Simulation summary

ilmenite-type magnesium metastannate (R3̄); HSE06; calculated bandgap energy 4.56 eV; vs experiment: MgSnO3 (phase not stated): optical gap 3.38 eV (film, direct allowed, spray-deposited from 1:1 Mg:Sn solution, annealed at 500 C, Tauc plot)
rubidium copper oxide (RbCuO) (I4/mmm); HSE06; calculated bandgap energy 2.75 eV
radium tin sulfide (Ra₃Sn₂S₇) (P2₁/c); HSE06; calculated bandgap energy 3.18 eV
calcium lanthanum oxide (CaLa₂O₂) (I4/mmm); r2SCAN; calculated bandgap energy 0.00 eV
intermetallic Sc₂NiGa₈ (P4/mmm); r2SCAN; calculated bandgap energy 0.00 eV
calcium manganese oxide (CaMn₂O₄) (Pbcm); HSE06; calculated bandgap energy 3.76 eV
BNGS (Ba₃Ga₃NbSi₂O₁₄) (P321); DD-r2SCANH with spin-orbit coupling; calculated bandgap energy 6.75 eV
tetragonal BiLaOS₂; HSE06; calculated bandgap energy 1.25 eV; vs experiment: band gap 1.1 eV (layered BiS2-type, ceramic, 300 K, ultraviolet photoemission)
barium lead oxide (BaPb₃O₄) (P6̄2c); DD-r2SCANH with spin-orbit coupling; calculated bandgap energy 3.41 eV
mercury cadmium telluride (Hg₂CdTe₃) (Cc); r2SCANh; calculated bandgap energy 0.49 eV
cadmium telluride (CdTe); an optimally tuned hybrid with spin-orbit coupling; calculated bandgap energy 1.61 eV; vs experiment: band gap 1.45 eV (298 K)
Al₂Ca₅N₈Si₂ (Pbcn); r2SCAN; calculated bandgap energy 3.21 eV
titanium tantalum tin carbide (Ti₇Ta₈SnC₁₆) (P1̄); r2SCAN; calculated bandgap energy 0.00 eV
CdP₄Si₂Zn (I4̄); HSE06 with spin-orbit coupling; calculated bandgap energy 2.12 eV
2H-tungsten diselenide, start: r²SCAN; GW (G₀W₀@r2SCAN); calculated bandgap energy 1.50 eV; vs experiment: band gap 1.2 eV (layer-type)
Hf₂Sb₃Te (Cm); r2SCAN; calculated bandgap energy 0.00 eV
Cd₇Cu₁₆MgS₃₂Sn₈ (I4̄2m); r2SCANh; calculated bandgap energy 1.04 eV
pyrochlore bismuth iridate; HSE06; calculated bandgap energy 0.00 eV; vs experiment: band gap 0 eV (a metal, no gap)
AuPSi (R3m); HSE06; calculated bandgap energy 1.39 eV
Nb4AlC2 (Cmcm); PBEsol; calculated bandgap energy 0.00 eV
lanthanum scandate (LaScO₃) (R3̄c); HSE06; calculated bandgap energy 5.85 eV; vs experiment: LaScO3 (Pnma): band gap 6.0 eV (onset of optical conductivity)
nickel orthosilicate (Ni₂SiO₄) (Fd3̄m); r2SCAN+U; calculated bandgap energy 3.68 eV
Ag2MgSnSe4 (I-4); HSE06; calculated bandgap energy 1.30 eV
sodium neodymium palladium oxide (NaNdPdO₃) (C2/m); HSE06 (remark: 4f levels left out); calculated bandgap energy 2.23 eV
intermetallic LaAg₂In (Fm3̄m); r2SCAN; calculated bandgap energy 0.00 eV
cadmium zinc manganese selenide (Cd₃Zn₁₂MnSe₁₆) (I4̄3m); HSE06; calculated bandgap energy 2.08 eV
Sr3Ga3TaSi2O14 (P321); HSE06; calculated bandgap energy 5.84 eV
Ag16Zn8ZrSi7O32 (P1); r2SCANh; calculated bandgap energy 1.89 eV
GdISe (Pmmn); HSE06; calculated bandgap energy 3.26 eV
NaCl-type dysprosium phosphide; PBEsol (remark: 4f levels left out); calculated bandgap energy 0.00 eV
Na6Si2Se7 (C2/c); HSE06; calculated bandgap energy 3.32 eV
intermetallic Mn₄FeGa (C2/m), no spin; r2SCAN; calculated bandgap energy 0.00 eV